Calculated properties

GaP [R3̄m, rhombohedral], neutral vacant P site, 28-atom supercell, P-rich conditions by PET-MAD-S 1.6 (machine-learned potential) -> E_form 3.10 eV
W [Im-3m], Mo substituting for W, 12.5% Mo by DFT (PBE) -> near-Fermi-level density of states (DOS, window half-width ≈ 0.4 eV) 0.508 states/eV per atom
MgSiAs2, (11-20) film, about 10 Å thick (on the ordered crystal's own axes), with Bi for the outermost As by DFT-LDA -> computed smallest valence-to-conduction band gap at the same k-point 0.289 eV
2H-WS₂ [P6₃/mmc, hexagonal], free-standing 2D crystal, 1-layer slab by r2SCAN+rVV10 -> electron affinity χ 3.90 eV [expt.: WS2 (R3m): electron affinity 3.62 eV (film, 1 layer, inverse photoemission with UPS)]
ordered Al₀.₂₅In₀.₇₅N [P4̄3m, cubic] by DFT-LDA -> modulus of rigidity (Hill average) 68.05 GPa, Hill-averaged Young's modulus 178.5 GPa, stiffness matrix element C11 210.1 GPa, stiffness matrix element C12 132.1 GPa, stiffness matrix element C44 98.80 GPa, Poisson's ratio (Voigt–Reuss–Hill average) 0.312
(001) Ge surface [P4₃2₁2, tetragonal], slab thickness 9.0 Å, H-passivated by HSE06 hybrid DFT -> computed band gap 1.89 eV
Co, (001) slab, roughly 12 Å in thickness, outermost Co sites occupied by Cu by PW91 -> near-Fermi-level density of states (DOS, window half-width ≈ 0.2 eV) 1.082 states/eV per atom, spin polarization near the Fermi level -70.23 %, largest on-site spin moment 1.668 Bohr magnetons
(100) TaMoGe₂Si₂ surface [C2/m, monoclinic], 12.2-Å-thick slab by DFT (PBEsol) -> surface energy γ 1.95 J/m2
(101) CuAl2-type Ta₂Ni surface, 9.4-Å-thick slab by DFT-LDA -> near-Fermi-level density of states (DOS, window half-width ≈ 0.2 eV) 1.056 states/eV per atom
(100) TiSiGe surface [C2/m, monoclinic], 13.7-Å-thick slab by DFT (PBEsol) -> near-Fermi-level density of states (DOS, window half-width ≈ 0.2 eV) 0.358 states/eV per atom
PdPtGe [P1, triclinic], Si-on-Ge substitution (site 1 of 3), substituted fraction x = 1/9 by r2SCAN meta-GGA -> a 3.635 Å, lattice constant b 6.541 Å, c-axis length 6.599 Å, average nearest-neighbor distance at the 9-coordinate dopant site 2.571 Å, relative variation of the volume per atom -0.501 %
WGeSi, (100) slab, roughly 8 Å in thickness, outermost Ge sites occupied by C by DFT (PBEsol) -> computed band gap 0.00 eV
(0001) hcp Ni surface, 16.1-Å-thick slab by MACE-MPA-0 (machine-learned potential) -> surface energy γ 2.56 J/m2 [expt.: Ni (Fm-3m): mean surface energy 2.28 J/m² (solid-vapor surface)]
Fe3CoPtNi [P3m1], (11-20) surface, 4.0 Å film by DFT-LDA -> surface energy γ 2.52 J/m2
2H-AgCoO₂ [P6₃/mmc, hexagonal] by HSE06 hybrid DFT -> computed band gap 2.61 eV
Co₂ZrSi₂ [Fmmm, orthorhombic], neutral vacant Zr site, -1% biaxial strain in the (110) plane of the ordered structure, 25-atom supercell, referenced to the pure elements by r2SCAN meta-GGA (remark: doubtful: it includes the strain energy of another functional's geometry) -> E_form 4.46 eV
(110) ordered Hf₀.₅Zr₀.₅N surface [P4/mmm, tetragonal], 4.5-Å-thick slab by optB88-vdW (remark: doubtful: it includes the strain energy of another functional's geometry) -> surface energy γ 1.75 J/m2
ordered TiSnS₃.₅Se₀.₅ [Cm, monoclinic], free-standing 2D crystal, 1-layer slab by DFT-LDA -> near-Fermi-level density of states (DOS, window half-width ≈ 0.2 eV) 0.170 states/eV per atom
GeSb₂Se₂Te₂ [R3m, rhombohedral], free-standing 2D crystal, 1-layer slab by DFT-LDA -> computed smallest valence-to-conduction band gap at the same k-point 0.463 eV
(001) scheelite-type AgO₄I surface, 11.7-Å-thick slab by DFT (PBEsol) -> surface energy γ 0.21 J/m2
(010) Ta₂O₅ surface [Pmmn, orthorhombic], 19.5-Å-thick slab by DFT (PBE) -> computed smallest valence-to-conduction band gap at the same k-point 1.977 eV [expt.: bulk Ta2O5 (Amm2): band gap 4.0 eV (powder, diffuse reflectance)]
ordered InAs₀.₇₅Sb₀.₂₅ [Cm, monoclinic], neutral interstitial H atom, 32-atom simulation cell, with respect to the elemental phases by DFT (PBEsol) (remark: doubtful) -> E_form 1.13 eV
SnGe₂SeTe₂ [P3m1, trigonal] by TPSS -> computed widest band gap in the vicinity of the Fermi level 0.582 eV, computed E_LUMO − E_HOMO 0.582 eV
MoVSSe3 [P3m1], P substituting for Se (site 1 of 3), under -1% of biaxial strain in the (0001) plane, 8.33% P by PBE+D3(BJ) -> a 3.216 Å, c-axis length 12.21 Å, average nearest-neighbor distance at the 3-coordinate dopant site 2.403 Å, relative variation of the volume per atom -1.296 %
1T-PtSSe, free-standing 2D crystal, 2L by PBE+D3(BJ) (remark: doubtful) -> electron affinity χ 4.24 eV
rhombohedral KNbO₃, Ca-on-K substitution, substituted fraction x = 1/7 by vdW-DF (remark: doubtful: it includes the strain energy of another functional's geometry) -> substitution energy E_sub -1.71 eV
CoPdGeSi [P21], (001) surface, 14.1 Å film by DFT (PBEsol) -> workfunction 4.71 eV
Co₂AlSi₂ [P3̄m1, trigonal] by DFT (PBE) -> near-Fermi-level density of states (DOS, window half-width ≈ 0.4 eV) 0.335 states/eV per atom
YAs, (001) slab, roughly 12 angstroms thick by DFT (PBE) -> a 4.120 Å, mean nearest-neighbor separation 2.871 Å, thickness t measured between outermost atomic centres 8.887 Å
Fe₂Co₃Ag₃ [P4mm, tetragonal] by EAM (force field) -> bulk modulus 138 GPa
NiCuAl [Imm2, orthorhombic] by DFT (PBE) -> a 2.747 Å, lattice constant b 3.302 Å, c-axis length 8.066 Å
(010) AlBN₂ surface [Cm, monoclinic], 5.3-Å-thick slab by DFT (PBEsol) -> computed band gap 1.97 eV